DFT results

- SnGeSi$_{4}$ in Imm2, No. 44: SevenNet-l3i5 (machine-learned potential) frequency of the lowest Γ-point optical mode (negative values denote imaginary frequencies) 86.60 1/cm
- SrPdZnSi$_{2}$ in I-4m2, No. 119, (1 0 0)-oriented surface, slab thickness = 6.4 Å: PBE electron work function 3.8 eV
- SnGeCr$_{4}$Si$_{2}$Se$_{12}$, atomically thin sheet: r2SCAN+rVV10 (remark: doubtful: it includes the strain energy of another functional's geometry) alloy formation energy referenced to the corresponding GeCr$_{2}$SiSe$_{6}$ and SnCr$_{2}$SiSe$_{6}$ sheets 1.184 meV/atom
- NbWSe$_{3}$S in Cm, No. 8: PBE+D3(BJ) average spacing between neighboring layers 6.157 Å
- Ga4P3As in Amm2, Ge substituting for Ga (next to 2 As and 2 P), 1 in 16: PBE calculated width of the largest electronic gap close to E$_{F}$ 1.029 eV, calculated HOMO-LUMO energy gap ΔE$_{HL}$ 0.000 eV; vs lab value: GaP0.75As0.25 (alloy, F-43m): band gap = 2.12 eV (300 K, indirect, single-crystal epitaxial film, optical measurement)
- bcc Ta, (1 1 0)-oriented surface, slab thickness = 18.6 Å: r2SCAN calculated band gap E$_{g}$ 0.0 eV; vs lab value: bulk Ta (Im-3m): band gap = 0 eV (a metal, no gap)
- Cd$_{3}$ZnSe$_{4}$ in Cm, No. 8, (0 1 0)-oriented surface, slab thickness = 8.4 Å: HSE06@PBE calculated min. direct gap 2.494 eV
- Mg$_{2}$TiGeO$_{6}$ in R3, No. 146, neutral Ti on the Ge site, 40-atom simulation cell, with respect to the elemental phases: PBEsol formation energy E$_{f}$ -4.3 eV